Calculated properties

crystal  symmetry  case  lab value  theory  remark  result
SnSi5  #156  under biaxial strain of +0.5% in the (0001) plane  -  GFN1-xTB (tight binding)  -  strain energy 0.522 meV/atom; avg. in-plane stress (+ = tension) 0.734 GPa
FeCoNi2B2  #42  -  -  MACE-MPA-0 (machine-learned potential)  without LO-TO splitting  top zone-centre optical mode 510 cm^-1
ordered Mg0.5Zn0.5O  #166  under biaxial strain of +1.6% in the (0001) plane  -  GGA-PBEsol  without LO-TO splitting  top zone-centre optical mode 520 cm^-1
cubic BaTiO3  Pm-3m  -  BaTiO3 (P4mm): electron mass 6.5 m_e  PBEsol+U  -  average electron effective mass 0.62 m₀
AgNbCl6  -  2D sheet, lattice parameters set to NaNbCl6 values  -  r²SCAN  -  average electron effective mass 1.86 m₀
InAl3O6  R-3  -  -  LDA  -  calculated band gap 3.83 eV
HgF2 (mercuric fluoride)  #136  -  HgF2 (Fm-3m): volume 14.17 Å³/atom (diffraction)  PBEsol+D3  doubtful: it relaxed to a cell whose proportions differ from the given one's by over 8%  V/N 16.1 Å3/atom
AlWCo4  #216  -  -  r²SCAN  -  calculated band gap 0.00 eV